First-principles data

- Ag2HgSI2 (space group Cmc2_1): r2SCAN meta-GGA volume 32 Å³/atom [expt.: volume = 30.60 Å³/atom (diffraction)]